PET-OMAD-S (machine-learned potential) gives hexagonal TiSn (P6_3/mmc) a volume of 21 Å³ per atom. bond-order (force field) predicts that hexagonal CdSe (-0.75% uniaxial strain along [11-20]) has a volume of 28 Å³ per atom. Measurements on unstrained CdSe (P63mc) find a volume of 28.05 Å³/atom (diffraction). WC gives Li2O (P42/mnm) (+3% biaxial strain in the (001) plane) a volume of 10 Å³ per atom. Experimentally, unstrained Li2O (Fm-3m) has a volume of 8.19 Å³/atom (diffraction). r²SCAN predicts that orthorhombic HfRuSi (Pnma) has a volume of 16 Å³ per atom. HSE gives tetragonal Cs4H3F (I4/mmm) a volume of 31 Å³ per atom. r²SCAN gives monoclinic Cu2SnSTeSe (P2_1) a volume of 24 Å³ per atom. HSE06+D3(BJ) predicts that 3R-TaS2 (-2% biaxial strain in the (0001) plane) has a volume of 18 Å³ per atom. In the lab, unstrained TaS2 (Fmm2) shows a volume of 35.06 Å³/atom (diffraction). PET-OMAD-S (machine-learned potential) gives orthorhombic CaMg2Se3 (Immm) a volume of 22 Å³ per atom.